In experiments on Mn2B (I4/mcm), the formation enthalpy is -91.6 kJ/mol, or -0.316 eV/atom (tetragonal, 298 K). Calculations on dimanganese boride (Mn2B) (I4/mcm) with PET-OMat-S (machine-learned potential) yield an E_form of -0.4 eV/atom. As measured, YC2 (I4/mmm) has a formation enthalpy of -91 kJ/mol (Knudsen effusion mass spectrometry at 2270-2550 K). With MS0, we obtain for tetragonal yttrium dicarbide (remark: doubtful: it includes the strain energy of another functional's geometry) an E_form of -0.3 eV/atom. Calculations on In2Ba3AsP3 (Cm) with LDA (remark: doubtful: it includes the strain energy of another functional's geometry) yield an E_form of -0.8 eV/atom. Calculations on a nanosheet of SnGeSe4 (P2/m) (1L nanosheet) with r2SCAN+D3(BJ) yield an E_form of -0.2 eV/atom. With r2SCAN, we obtain for Ta2RuPt (I4/mmm) an E_form of -0.5 eV/atom. With r2SCAN, we obtain for PtCoAl3 (P21/m) an E_form of -0.7 eV/atom. Calculations on NbZrCAs (P-3m1) with PET-OMat-S (machine-learned potential) yield an E_form of -0.8 eV/atom. With PET-OMAD-S (machine-learned potential), we obtain for MoW2Ta2S10 (Cm) (remark: doubtful: it includes the strain energy of another functional's geometry) an E_form of -1.0 eV/atom. Experimentally, Cu2O (cubic, Pn-3m) has a formation enthalpy of -166.7 kJ/mol (298 K). With BEEF-vdW, we obtain for copper(I) oxide (Cu2O) (P4_32_12) (remark: doubtful: it includes the strain energy of another functional's geometry) an E_form of -0.3 eV/atom. With r2SCAN, we obtain for WV3B8 (P6/mmm) an E_form of -0.6 eV/atom. Calculations on CoNb3Hf3Sb2 (P-62m) with MACE-MPA-0 (machine-learned potential) yield an E_form of -0.3 eV/atom. Calculations on Ag5Sn (R32) with PET-MAD-S 1.6 (machine-learned potential) yield an E_form of 0.0 eV/atom. Calculations on AuPt2La2 (P4/mbm) with vdW-DF2 (remark: doubtful: it includes the strain energy of another functional's geometry) yield an E_form of -1.2 eV/atom. Calculations on SnSiBi2Te6 (P31m) with vdW-DF-C09 yield an E_form of -0.2 eV/atom. With PBEsol, we obtain for Fe2Ga3 (P-3m1) an E_form of -0.2 eV/atom. Calculations on Sc4AsTe4 (C2/m) with HSE06 (remark: doubtful: it includes the strain energy of another functional's geometry) yield an E_form of -1.5 eV/atom. With r2SCAN+rVV10, we obtain for Pb4At7I (Cm) an E_form of -0.9 eV/atom. Calculations on LiNa3H12Si8O24 (P1) with r2SCAN yield an E_form of -2.2 eV/atom. With HSE06, we obtain for SnIn6 (R-3) (remark: doubtful: it includes the strain energy of another functional's geometry) an E_form of 0.0 eV/atom. With HSE06, we obtain for calcium titanium sulfide (CaTiS3) (I4/mcm) an E_form of -1.6 eV/atom. With r2SCAN, we obtain for FeGe3 (P-1) an E_form of 0.3 eV/atom. With optPBE-vdW, we obtain for Mg2CrFeAl2O8 (Imm2) (remark: not the ground state) an E_form of -2.6 eV/atom. Calculations on Pd4Ni2Ge3 (Amm2) with optB86b-vdW (remark: doubtful: it includes the strain energy of another functional's geometry) yield an E_form of -0.4 eV/atom. Calculations on CsMnInCl6 (P312) with optB88-vdW (remark: doubtful: it includes the strain energy of another functional's geometry) yield an E_form of -1.6 eV/atom.